[DFT (PBE)] InGa3As4 (Cm), +1.6% biaxial strain parallel to (100): strain-induced change in total energy = 5.067 meV per atom, direction-averaged in-plane stress σip (positive for tension) = 2.010 GPa
[DFT (PBE)] Fe4Ta2O9 (P-3c1), -1.5% biaxial strain in the (0001) plane: V/N = 11.1 Å³ per atom
[DFT (PBEsol)] Ba2In2O5 (Ima2), -2.25% uniaxial strain along [100] (remark: doubtful): hole conductivity effective mass (directional harmonic mean) = 0.731 m_e
[PBEsol0] aluminum nitride (AlN): theoretical VBM–CBM gap = 6.19 eV [experiment: band gap 6.1 eV (direct)]
[GW (G₀W₀@LDA)] hafnium germanate (HfGeO4) (Cmmm): theoretical VBM–CBM gap = 3.33 eV
[DFT (PBEsol)] Pb2MgH6 (I4/mmm): electronic DOS g(EF) = 0.075 states/eV per atom
[B3LYP] fluorite silica: theoretical VBM–CBM gap = 3.91 eV [experiment: SiO2 (amorphous, fused silica): band gap 9.0 eV (298 K)]
[MS2] NiPt (R-3m): net magnetic moment μ = 0.56 μB per atom [experiment: NiPt (disordered, Fm-3m): saturation moment per atom 0.25 μB (disordered, vibrating sample magnetometer)]
[DFT (PBEsol)] MoV3O8 (C2/m), +1.5% biaxial strain in the (001) plane: V/N = 10.1 Å³ per atom
[SCAN] GaB2N2P (P3m1): me* = 0.41 m_e
[r2SCAN meta-GGA] Hf2VN3 (I4/mmm), with the lattice vectors of Hf2ZrN3: spin polarisation of the electronic states near the Fermi level = 19.16 %, maximum spin magnetic moment on a single atom = 2.178 Bohr magnetons
[AM05] HfTiZr2Te8, free-standing 2D crystal (remark: doubtful): E_vac − EF = 4.84 eV
[SevenNet-l3i5+D3(BJ) (machine-learned potential)] YSc2In2N5 (R3m): V/N = 12.5 Å³ per atom
[CHGNet 0.3.0 (machine-learned potential)] CrAsO4 (I-4): elastic constant C44 = 8.83 GPa, Poisson's ratio (Voigt–Reuss–Hill average) = 0.248, longitudinal wave velocity of the polycrystalline aggregate = 3.376 km s⁻¹, vt (polycrystal) = 1.954 km s⁻¹, Debye temperature from elastic constants = 255.5 K
[MACE-MPA-0 (machine-learned potential)] Ba2H3NO6 (P-62m): V/N = 13.8 Å³ per atom [experiment: volume 13.09 Å³/atom (150 K, diffraction)]
[DFT (PBE)] AsTe (Fm-3m), +0.5% biaxial strain parallel to (001): near-Fermi-level density of states (DOS, window half-width ≈ 0.2 eV) = 0.525 states/eV per atom, avg. Fermi velocity vF = 14.98 10⁵ m/s
[r2SCAN meta-GGA] GaBP2 (R3m), under biaxial strain of +2% in the (0001) plane, other dimensions fixed: strain-induced change in total energy = 10.06 meV per atom, direction-averaged in-plane stress σip (positive for tension) = 4.884 GPa
[DFT-LDA] TiCoCuNi (P4mm): theoretical VBM–CBM gap = 0.00 eV
[DFT (PBE)] ZrCrMnOs (I-4m2), with the lattice vectors of ZrMoMnOs: theoretical VBM–CBM gap = 0.00 eV
[HSE06@PBE] MgCdZn2S4 (Pm), -1.5% biaxial strain parallel to (001): theoretical minimum direct band gap = 2.929 eV
[PET-OMAD-S (machine-learned potential)] HfZrTiN3 (P-3m1), P-3m1 ordering, 0% unlike pairs: enthalpy of formation = -1.93 eV atom⁻¹
[r2SCAN meta-GGA] BaPb3 (Pm-3m): V/N = 33.3 Å³ per atom
[DFT (PBEsol)] Si2GeN4 (P21/m), -2% axial strain in the [010] direction: lattice parameter a = 7.774 Å, cell length b = 2.906 Å, lattice constant c = 7.806 Å, D_calc = 4.007 g cm⁻³, average nearest-neighbor distance = 1.744 Å, minimum first-shell coordination distance d_min of Ge = 1.806 Å
[PET-MAD-S 1.6 (machine-learned potential)] lead(II) sulfide (PbS), free-standing 2D crystal, with the lattice vectors of PbSe: lowest zone-center optical phonon frequency (negative if imaginary) = -64.53 1/cm